| crystal | symmetry | case | method | result | experiment |
|---|---|---|---|---|---|
| tetragonal O$_{3}$RuSr | I4/mcm | - | PBE | formation enthalpy -1.8 eV/atom | - |
| SrCaRu2O6 | Imm2 | -0.75% uniaxial strain along [100] | r2SCAN | volume 12 A^3/atom | - |
| Al$_{3}$Nb$_{2}$Zr$_{3}$ | P6$_{3}$/mcm | - | PBEsol | formation enthalpy -0.4 eV/atom | - |
| TiCrCSi | R3m | on the lattice of TiMoCSi | AM05 | DOS within ~0.2 eV of E$_{F}$ 0.890 states/eV per atom; average Fermi velocity 2.323 10⁵ m/s | - |
| 2H-S$_{2}$Sn | - | +1.5% shear, axes [11$\bar{2}$0] and [0001] | GW (G0W0@PBE) | theoretical E$_{g}$^dir 2.495 eV | unstrained S2Sn (CdI2 type (C6), P-3m1): smallest direct gap 2.88 eV (direct transition, optical absorption) |
| CuNi | P$\bar{6}$m2 | - | PBEsol | average Fermi velocity 3.468 10⁵ m/s | - |
| O$_{10}$Ta$_{3}$V | Pm | at 6 GPa | PBEsol | harmonic mean of the directional hole effective masses 1.878 m₀ | - |
| BePTe3 | - | sheet | PBEsol | ionization energy 4.9 eV | - |
| 3R-AlCuO$_{2}$ | - | (0001)-plane biaxial strain: -1.6% | PBEsol | static relative permittivity 10 | unstrained AlCuO2 (R-3m): static permittivity 9.3 (single crystal, in the basal plane, infrared reflectance and fringe fit) |
| θ-Al$_{2}$O$_{3}$ | - | (001)-plane biaxial strain: -1% | revPBE+D3(BJ) | volume 9 A^3/atom | unstrained Al2O3 (C2/m): volume 9.37 Å³/atom (diffraction) |
| GeSi$_{5}$ | Imm2 | +3.6% shear, axes [100] and [001] | Tersoff (force field) | strain energy per atom 5.709 meV atom⁻¹; stress in shear 2.489 GPa | - |
| ZrHfTi2O8 | P-1 | +1% biaxial strain in the (001) plane | PBE | distance from Ti to its farthest first-shell neighbor 2.062 Å; perpendicular strain ε$_{⊥}$ along the (001) normal -0.724 % | - |
| KLaAu4O8 | I-4 | - | MACE-MPA-0+D3(BJ) (machine-learned potential) | bulk modulus K 90 GPa | - |
| Co$_{2}$Ga$_{7}$Mg$_{3}$ | C2/c | - | PBE | maximum local spin moment 0.000 μ_B | - |
| rock-salt AgF | Fm-3m | - | LDA | volume 14 A^3/atom | volume 14.89 Å³/atom (diffraction) |
| rock-salt MgTe | - | NaCl-type starting structure | LDA | arithmetic mean of the Voigt and Reuss shear moduli 36.98 GPa; polycrystalline Young's modulus (Hill) 89.89 GPa; elastic stiffness coefficient c$_{11}$ 112.6 GPa; elastic stiffness coefficient c$_{12}$ 22.64 GPa; elastic stiffness coefficient c$_{44}$ 32.44 GPa | - |